Computed values

Calculations on rhombohedral Ga2PbBr6 (R3) (-3% equibiaxial strain in (0001)) with r2SCANh yield a computed VBM–CBM gap of 3.65 eV. Calculations on rhombohedral Pd5Pb (R32) with PET-OMat-S (machine-learned potential) yield a C44 of 24.82 GPa, a polycrystalline Poisson's ratio ν (Hill average) of 0.399, a longitudinal acoustic velocity (polycrystalline average) of 3.772 km/s, a polycrystalline transverse sound velocity of 1.546 km/s and a ΘD (elastic) of 204.0 K. Calculations on tetragonal Mg2Y6Ga3Si (I4mm) (-1.6% equibiaxial strain in (001)) with SCAN yield a computed VBM–CBM gap of 0.00 eV. With PET-OMAD-S (machine-learned potential), we obtain for zinc-blende InP (F-43m) (+1.2% shear strain between [110] and [001]) an isotropic average of the lattice thermal conductivity tensor at room temperature of 57.66 W/m·K and a directionally averaged lattice thermal conductivity at room temperature without isotope scattering of 58.23 W/m·K. When unstrained InP (F-43m) is measured, the thermal conductivity is 68 W/(m K) (300 K, handbook value).